Computed values

TiAu3 (I4/mmm); HISS; D(E) averaged from about 0.2 eV below to about 0.2 eV above E_F: 0.538 states/eV per atom; average band velocity magnitude at E_F: 5.111 10⁵ m/s
TaNb3Au (Cmmm); GGA-PBEsol; D(E) averaged from about 0.4 eV below to about 0.4 eV above E_F: 0.927 states/eV per atom; shear modulus (VRH average): 48.39 GPa; VRH-averaged elastic modulus E: 133.9 GPa; highest zone-center phonon frequency of the computed cell: 224.8 cm⁻¹; mixing enthalpy with respect to Fmmm Ta4Au and Fmmm Nb4Au: -8.697 meV/atom; ν (Hill average): 0.384
Na2LiTaS4 (P-42m), +1% uniaxial strain along [100]; GGA-PBEsol (remark: without LO-TO splitting); highest Γ-point phonon frequency: 442 cm⁻¹
SrRhP (P-6m2); LAK; E_form: -0.98 eV atom⁻¹
LaBr2Cl (Cmcm); G0W0+BSE (remark: doubtful); E_b^exc of the direct-exciton ground state: 0.884 eV; lowest bright exciton energy: 5.040 eV; BSE refractive index at 589 nm: 1.924
CsCdCl2Br (P4/mmm); AM05; calculated band gap: 1.23 eV
CaHg3F8 (Pm-3m); r²SCAN; volume: 14.2 A^3/atom
Ta4CoP (I422); optB88-vdW; volume: 15.6 A^3/atom
TiAu2Zn (Fm-3m); GGA-PBEsol; volume: 15.9 A^3/atom
HfZrTi8Mn2 (P-1); r2SCAN+rVV10; volume: 16.6 A^3/atom
BaSrIr4Ge4 (Cmmm), on the lattice of SrCaIr4Ge4; LDA+U; D(E) averaged from about 0.2 eV below to about 0.2 eV above E_F: 0.282 states/eV per atom
CoNiCuGa2 (P3m1); PET-OMat-S (machine-learned potential); compression modulus: 130 GPa
NaLi2BiBr6 (R-3), +1.5% biaxial strain in the (0001) plane; HISS+SOC; calculated minimum direct band gap: 3.598 eV
Fe5SiAs (P4/mmm), -3% biaxial strain in the (001) plane; GGA-PBEsol (remark: without LO-TO splitting); highest Γ-point phonon frequency: 335 cm⁻¹
chalcopyrite MgSnP2; DFT-LDA; calculated band gap: 1.30 eV
La3SbBiAs (C2/c), at 2 GPa; GGA-PBEsol; volume: 31.4 A^3/atom
MgCu2SiSeTe3 (Cm); SCAN; calculated band gap: 0.99 eV
Sn3SiO8 (P3); GGA-PBEsol (remark: doubtful); directional harmonic mean hole mass ⟨1/m_h*⟩⁻¹: 4.319 mₑ
fluorite-type SrCl2 (Fm-3m); vdW-DF2; volume: 29.8 A^3/atom [lab value: volume = 28.30 Å³/atom (diffraction)]
Au5SiSb (P4/mmm); GGA-PBEsol; E_form: -0.02 eV atom⁻¹
CdRhPdZn (F-43m); PET-MAD-S 1.6 (machine-learned potential); compression modulus: 143 GPa
K2CdGeSe4 (I-4); r²SCAN; electron band mass: 0.31 mₑ
tetragonal GeAs; GGA-PBEsol; minimum optical phonon frequency ω_min at the Γ point (imaginary modes negative): 161.7 cm⁻¹; phonon-limited basal-plane resistivity at 300 K: 6.192 μΩ cm; phonon-limited resistivity along the c axis at 300 K: 44.20 μΩ cm; total EPC strength λ: 0.478; electron mean free path λ (300 K): 12.87 nm
CaMn2P2 (P-3m1), -0.75% uniaxial strain along [0001]; r2SCAN+SOC; total magnetic moment per atom: 1.22 μB per atom